Computed values

DFT-r2SCAN gives RhCaTeO6 [P312] a theoretical minimum direct band gap of 0.31 eV. DFT-HSE06 predicts that ordered Ba0.5Sr0.5O2 [I-42d] has a theoretical minimum direct band gap of 4.79 eV. DFT-HSE06 gives In2RaTe4 [I422] a theoretical minimum direct band gap of 1.98 eV. DFT-HSE06 predicts that BaAs2 [C2/c] has a theoretical minimum direct band gap of 1.16 eV. DFT-HSE06 predicts that MgCuAcSe3 [Cmcm] has a theoretical minimum direct band gap of 2.30 eV and a volumetric mass density of 6.66 g/cc. DFT-HSE06 gives CuAgF5 [P-1] a theoretical minimum direct band gap of 2.35 eV and a volumetric mass density of 4.62 g/cc. r2SCAN+U gives Cr2VMoO8 [P1] a theoretical minimum direct band gap of 1.05 eV. DFT-HSE06 predicts that Sr2SiS4 [P21/m] has a theoretical minimum direct band gap of 4.16 eV. When it is measured, the band gap is 4.35 eV (monoclinic P21/m, powder, diffuse reflectance).